DFT results

InSbTe2 (R3m), (11-20) surface, 4.3 Å film by WC (remark: doubtful: it includes the strain energy of another functional's geometry) -> surface energy per unit area 0.3 J/m^2
Ag12GaSn3 (#123), neutral vacant silver site (site 5 of 5), 32-atom cell by r2SCAN -> average outward breathing displacement of the defect's nearest neighbours -0.032 Å, displacement d_max of the most displaced host atom 0.096 Å
HBiSe2O6 (#9) by HSE06+D3 -> unit-cell edge length a 5.433 Å, cell parameter along the b axis 7.772 Å, cell parameter along the c axis 14.43 Å, theoretical density 5.057 g/cm³, average nearest-neighbor distance ⟨dNN⟩ 1.592 Å, angle between the a and c axes of the conventional cell 90.64 ° [measured: a = 5.541, b = 6.675, c = 15.476 Å (single crystal, 173 K, single-crystal X-ray diffraction, on the paper's own axes)]
Pb6CdTe7 (#139), gallium-on-lead substitution (site 2 of 3), 1 in 12 by HSE06 -> theoretical energy gap between occupied and unoccupied states 0.000 eV
Sc3IrGa5 (#189), (10-10) surface, 11.4 Å film by r2SCAN -> average nearest-neighbor distance ⟨dNN⟩ 2.611 Å, separation of the film's two opposite outermost atomic planes 10.20 Å, shortest interatomic distance 2.549 Å
B19 VPt by BEEF-vdW -> D(E) averaged from about 0.2 eV below to about 0.2 eV above EF 1.038 states/eV per atom, Fermi-surface average of vF 3.107 10⁵ m/s
gamma′-TiCo3, germanium-on-titanium substitution, 1 in 8 by PBEsol (remark: doubtful: two programs disagree under PBEsol) -> net spin magnetisation per cell 5.043 μB
ordered Mg0.4Hg0.6S0.2Se0.8 (#8) by WC -> atomic volume 27 Å³/atom
RuPd5GeSi2 (#38) by LDA -> D(E) averaged from about 0.4 eV below to about 0.4 eV above EF 0.479 states/eV per atom
BeP2 (#15), copper-on-beryllium substitution (site 2 of 2), 1 in 8 by HSE06 -> theoretical maximum gap around the Fermi energy 0.861 eV, theoretical energy gap between occupied and unoccupied states 0.000 eV
Mo2NiAl5 (#123) by PBEsol -> D(E) averaged from about 0.4 eV below to about 0.4 eV above EF 0.669 states/eV per atom
Na3GaI4 (#139), (100) surface, 16.0 Å film by HSE06 -> ionization potential 5.3 eV